Simulation summary

hybrid DFT (HSE06) predicts that Sr_Rb in RbCuC2 (space group #131) (1 out of 8) (remark: doubtful: it includes the strain energy of another functional's geometry) has a ΔE_sub of -0.09 eV.
In experiments on MgMoO4 (C2/m), the optical gap is 4.97 eV (the energy at which the edge's Urbach tails converge, from 100 to 500 K, by optical absorption, on a single crystal). HISS predicts that the wolframite-type MgMoO4 (010) surface (17.1 Å thick) has a calculated band gap of 4.91 eV.
PET-OMat-S (machine-learned potential) predicts that Pb substituting for Bi (site 2 of 2) in SrBiO3 (space group C2/c) (1 in 8) has a ΔE_sub of 0.71 eV.
SevenNet-l3i5 (machine-learned potential) predicts that Al_Ag^× (site 1 of 4) in CoAg4Al3 (space group #160) (32 atoms per supercell, pure elements as reference) has a formation energy of 0.32 eV.
TASK predicts that V_Ga^× (site 5 of 8) in Ga8Te3Se3S2 (space group #8) (32 atoms/cell) (remark: doubtful) has a net magnetic moment of the simulation cell (spin only) of 0.307 Bohr magnetons and a largest atomic spin magnetic moment of 0.072 Bohr magnetons.
DFT (PBEsol) gives Mg4PdAu2 (space group #166) a C33 of 125.3 GPa, a C44 of 35.29 GPa, a ν (Hill average) of 0.306, a polycrystalline P-wave velocity of 4.023 km s⁻¹, an isotropic aggregate VS of 2.127 km s⁻¹ and a Debye temperature from elastic wave velocities of 268.2 K.
BEEF-vdW predicts that ZnCdHg4Se2Te4 (space group #5) (remark: doubtful: it includes the strain energy of another functional's geometry) has a formation enthalpy of -0.14 eV per atom.
HSE12s predicts that Zr_Au^× (next to 5 Au and 5 Zr) in Zr2PdAu3 (space group #99) (24 atoms/cell) has a density of states within about 0.4 eV of the Fermi energy of 0.521 states/eV per atom.
HSEsol predicts that a (010) film of LaCo2Zn5 (~7 Å thick, indexed on the ordered crystal's axes, outermost Zn replaced by Cd) has a WF of 3.81 eV.
hybrid DFT (HSE06) predicts that Li2AgAsS4 (space group #121) has an average volume per atom of 21.0 A^3/atom.
mBEEF gives the MgTiZn2 (110) surface (space group #225) (11.1 Å thick) (remark: doubtful: it includes the strain energy of another functional's geometry) a surface energy σ of 1.28 J m-2.
RS-DDH gives Ca3Al3Si2NbO14 (space group #150) a calculated largest spacing between adjacent energy levels near the Fermi level of 7.052 eV and a calculated gap between the highest occupied and lowest unoccupied levels of 7.052 eV.
hybrid DFT (HSE06) predicts that the (001) surface of FrCdI3 (space group C2/m) (12.2 Å film) has an ionization energy of 6.64 eV.
hybrid DFT (HSE06) predicts that the Ge4S2SeTe (11-20) surface (space group #160) (9.8 Å thick) has a calculated band gap of 1.25 eV.
DFT-LDA predicts that UCuAs2 (space group #129) has a density of states within about 0.4 eV of the Fermi energy of 1.645 states/eV per atom, a spin polarization around the Fermi energy of 72.00 % and a largest atomic spin magnetic moment of 1.823 Bohr magnetons.
DFT (r2SCAN) predicts that B_i^× in MnFe3N4 (space group #121) (32 atoms/cell) has a maximum atomic displacement in the host lattice of 1.936 angstrom.